Q: What does HSE06 give for monoclinic Al$_{3}$In$_{2}$NAs$_{3}$Sb in Cm, No. 8?
A: The computed bandgap energy is 0.00 eV.

Task: estimate the EV93 result for the (110) tetragonal ZnCN$_{2}$ surface in I-42d, No. 122 (film 9.3 angstroms in thickness).
Answer: computed bandgap energy 3.51 eV
Experiment gives bulk ZnCN2 (I-42d) a band gap of 4.32 eV (indirect gap).

Task: estimate the r2SCAN result for the (10-10) hexagonal Zr$_{2}$CoGa$_{3}$ surface in P6$_{3}$/mmc, No. 194 (film 13.5 angstroms in thickness).
Answer: computed bandgap energy 0.00 eV

Task: estimate the HSE12 result for the (10-10) hexagonal Mg$_{3}$N$_{2}$ surface in P6$_{3}$/mmc, No. 194 (film 6.0 angstroms in thickness).
Answer: computed bandgap energy 1.67 eV
In the lab, bulk Mg3N2 (Ia-3) shows a band gap of 2.8 eV.